DFT results

TaNiTe (P2₁/m, no. 11); r²SCAN+rVV10; net magnetization 0.00 μ_B/atom
Cr₇O₁₂ (P1, no. 1); r²SCAN+U; ρ 4.88 g/cm³; ΔE vs. competing phases 77 meV per atom; total density of states (TDOS) at EF 0.30 per eV per atom
NdRh₆InB₂ (Fm3̄m, no. 225); r2SCAN; E_form -0.56 eV per atom
Co₆RhIr (Fm3̄m, no. 225); r2SCAN; volume 12.0 Å³ per atom
YbIr3B2 (P6/mmm); r2SCAN; E_form -0.69 eV per atom
CsInBr₄ (I4₁/a, no. 88); PBE; volume 45.6 Å³ per atom
Cs₃HgCd₂P₃ (Pmmn, no. 59); r²SCAN+rVV10; E_form -0.42 eV per atom
cadmium hydroxide (Pna2₁, no. 33); r²SCAN+D4; net magnetization 0.00 μ_B/atom
ScTeI (Pmmn, no. 59); r²SCAN+D4; E_form -1.44 eV per atom
CsTa3S6 (P-62m); r²SCAN+rVV10; ρ 5.67 g/cm³; ΔE vs. competing phases -51 meV per atom; E_coh per atom 5.82 eV per atom; total density of states (TDOS) at EF 0.44 per eV per atom
lead sesquioxide (P6₃22, no. 182); HSE06; calculated smallest direct band-gap energy Eg,dir 3.03 eV
Pt₅SbTe₄ (R3m, no. 160); a Pourbaix diagram (r²SCAN, with tabulated energies of ions and oxides); atomic fraction lost to dissolution or gas evolution at pH 1 and 0.8 V (excluding O and H) 40 %; volume ratio of oxygen-containing solid products to the parent phase at pH 1 and 0.8 V 0.2; ΔG_pbx (pH 1, 0.8 V) 0.48 eV per atom
Li₂LuAg (F4̄3m, no. 216); r2SCAN; net magnetization 0.00 μ_B/atom
LuCo₄B (P6/mmm, no. 191), without spin polarization; r2SCAN; volume 11.5 Å³ per atom
K₂NiBr₃Cl (Immm, no. 71); r²SCAN linear response; width of the magnon spectrum calculated by linear response 165 meV; Weiss constant θ from linear-response Jij -541 K; spin-wave speed c from linear-response exchange parameters 92.1 km/s
copper germanate (Pnma, no. 62); r2SCAN; calculated smallest direct band-gap energy Eg,dir 1.70 eV [experimental value: CuGeO3 (dehydrated dioptase type, R-3): band gap 3.47 eV (powder, 300 K, UV-VIS reflectance)]
Eu₂PtAsCl (R3m, no. 160); r2SCAN; volume 25.0 Å³ per atom
CsCl-type YTl (Pm-3m); r²SCAN, harmonic; minimum optical phonon frequency at q = 0 (r2SCAN, imaginary given as negative) 98 cm^-1; highest Γ-point phonon frequency without LO-TO splitting (r2SCAN) 98 cm^-1; lowest phonon frequency at cell-doubling wave vectors from r2SCAN (negative values denote imaginary modes) 46 cm^-1; frequency of the leading phonon instability in r²SCAN (negative, 0 if no mode is unstable) 0 cm^-1; maximum phonon frequency (r2SCAN) 162 cm^-1; average phonon frequency (r2SCAN) 87 cm^-1
palladium(II) chloride (Immm, no. 71); r²SCAN+rVV10; E_form -0.67 eV per atom [experimental value: PdCl2 (phase not stated): formation enthalpy -190 kJ/mol (298 K)]
SrAl₂O(BO₃)₂ (R32, no. 155); r2SCAN; E_form -3.06 eV per atom
TlMnRhSe₃ (P6₃mc, no. 186); r2SCAN; net magnetization 0.00 μ_B/atom
Ni2AuIn4Ga (R-3m); r2SCAN; E_form -0.24 eV per atom
CaVHO2 (P4/mmm); r²SCAN fit to orders, mean field; mean-field Néel temperature T_N from energy mapping 668 K
sodium trichloride (Cmcm, no. 63); r2SCAN; E_form -1.07 eV per atom
Nb₉O₁₈I₁₀ (C2/m, no. 12); r²SCAN+rVV10; E_form -2.15 eV per atom
Rh₂CoSb (I4/mmm, no. 139); PBE; E_form -0.17 eV per atom
Cr₂V₃Se₆ (P312, no. 149); r2SCAN (remark: the magnetic order is undecided); highest magnetic moment on any atom 3.03 μB; net magnetization 0.17 T; energy by which FM order is favored over the best competing order -74 meV per magnetic atom
Cs₄KLiFe₂F₁₂ (R3̄m, no. 166); r²SCAN+U (remark: the magnetic order is undecided); highest magnetic moment on any atom 4.06 μB; net magnetization 0.00 T; energy by which FM order is favored over the best competing order 0.0 meV per magnetic atom
HfFeIr₂ (P4/mmm, no. 123), without spin polarization; r2SCAN; ρ 17.69 g/cm³; E_coh per atom 6.71 eV per atom; total density of states (TDOS) at EF 1.39 per eV per atom
NaFeN (P4₂/mmc, no. 131); r2SCAN; E_form 0.04 eV per atom
Ge5Sb2Te5 (P3m1); optB86b-vdW; E_form -0.08 eV per atom
CaFe₂PtO₆ (C2/c, no. 15); HSE06; highest magnetic moment on any atom 3.68 μB; net magnetization 0.00 T; energy by which FM order is favored over the best competing order -212 meV per magnetic atom